First-principles data

Task: estimate the r2SCAN+rVV10 result for RbSbS2 [P-1].
Answer: V/N 29 Å³/atom
In the lab, RbSbS2 (P1) shows a volume of 29.52 Å³/atom (diffraction).

Q: What does DFT (r2SCAN) give for BaCu8P4 [I4/m]?
A: The V/N is 15 Å³/atom.
Experiment gives it a volume of 15.49 Å³/atom (diffraction).